formula  symmetry  case  theory  remark  result  observed
Hf2ZrGa3Al6  Fmmm  -  r²SCAN  without LO-TO splitting  highest zone-center phonon 341 cm⁻¹  -
LaGa2  I41/amd  -  GGA-PBEsol  -  volume 23.0 Å³ per atom  LaGa2 (P6/mmm): volume = 23.79 Å³/atom (diffraction)
MgMn6Se5Te2  R3m  on the lattice of MgZn6Se5Te2  GGA-PBEsol  -  magnetic moment 2.02 μB per atom  -
Zr4RhCu  Cmmm  cell parameters taken from Ti4RhCu  HSE06  -  density of states within about 0.2 eV of the Fermi level 0.311 states/eV per atom  -
TaRhAu2  P4/mmm  -  GGA-PBEsol  -  lowest optical phonon at the zone centre (negative if imaginary) 40.77 cm⁻¹  -
Ti3Ru  Immm  -  GGA-PBEsol  -  bulk modulus 158 GPa  -
ZnSiN2  R3m  -  HSE06  -  calculated smallest direct gap 2.027 eV  -
TiCu3  Pmmn  -1.5% uniaxial strain along [100]  SG4  -  volume 12.4 Å³ per atom  -
Sr2Sc3InO8  Cm  +2.25% (100) biaxial strain, out-of-plane dimension fixed  GGA-PBEsol  -  energy relative to the unstrained cell 13.16 meV/atom; mean in-plane stress, positive in tension 7.064 GPa  -
GaAl3PAs3  Cm  -1.5% biaxial strain in the (010) plane  GGA-PBEsol  -  volume 21.7 Å³ per atom  -
stannite Cu2HgSnS4  -  -1.5% biaxial strain parallel to (001)  HSE06  -  calculated smallest direct gap 0.892 eV; energy relative to the unstrained cell 2.542 meV/atom; mean in-plane stress, positive in tension -1.213 GPa  unstrained Cu2HgSnS4 (I-42m): band gap = 0.9 eV (powder, diffuse reflectance)
TiRh2  Cmmm  +1% biaxial strain parallel to (001)  HISS  without LO-TO splitting  highest zone-center phonon 287 cm⁻¹  -
HfSe2  R-3m  -3% biaxial strain parallel to (0001)  LDA  -  energy relative to the unstrained cell 16.64 meV/atom; mean in-plane stress, positive in tension -4.036 GPa  -
orthorhombic NiGe  Pnma  -1.5% [010] uniaxial strain  SevenNet-0 (machine-learned potential)  -  energy relative to the unstrained cell 0.382 meV/atom; uniaxial stress, positive in tension -0.591 GPa  -
TiAs2O6H2  P-3  -  r²SCAN+D3(BJ)  -  formation energy -1.55 eV per atom  -
Zr5In3  Cmmm  cell parameters taken from Ti5In3  AM05  -  density of states within about 0.2 eV of the Fermi level 0.747 states/eV per atom  -
MgCuSn  F-43m  -  r²SCAN  -  electron-phonon coupling constant λ 0.274; electrons' mean free path at 300 K 19.24 nm  -
Be2Nb  P6/mmm  -  HSE06  without LO-TO splitting  highest zone-center phonon 716 cm⁻¹  -
Cs3Ag2I  P4/mmm  -  GGA-PBEsol  -  volume 42.5 Å³ per atom  -
BaCaZn  P4/nmm  -  r²SCAN  -  phonon-limited resistivity at 300 K 52.7 μΩ cm  -
ordered CaCu2Te1.5Se0.5  Cm  at a pressure of 1.5 GPa  rev-vdW-DF2  -  volume 22.4 Å³ per atom  -
ordered SnSi1.5Ge0.5C2  P3m1  -0.5% [11-20] uniaxial strain  PET-MAD-S 1.6 (machine-learned potential)  -  energy relative to the unstrained cell 0.239 meV/atom; uniaxial stress, positive in tension -1.088 GPa  -
In4BP5  R3m  on the lattice of Ga4BP5  r²SCAN  -  density of states within about 0.2 eV of the Fermi level 0.021 states/eV per atom  -
BaPt3  R-3m  -  GGA-PBEsol  -  volume 24.0 Å³ per atom  -
La2AgSi  Fm-3m  -  MS-PBEl  -  calculated band gap 0.00 eV  -
Sc4Mo4Sn3Ge  I4mm  -  r²SCAN  -  formation energy -0.34 eV per atom  -
Ba2ZnIn3  Cm  cell parameters taken from Ba2MgIn3  r²SCAN  -  electron-phonon coupling constant λ 0.482; electrons' mean free path at 300 K 4.601 nm  -
La2PtCuZn4  Amm2  -  GGA-PBEsol  without LO-TO splitting  highest zone-center phonon 181 cm⁻¹  -
AgInI4  I-4  at 3 GPa  HSE06  -  calculated band gap 2.64 eV  -
K2CdGeS4  C2  -  HSE06  -  formation energy -0.96 eV per atom  -
TiSe  P63/mmc  -  r²SCAN  -  lowest optical phonon at the zone centre (negative if imaginary) 170.3 cm⁻¹  -
InAlO3  R3m  -  HSE06  -  calculated band gap 3.91 eV  -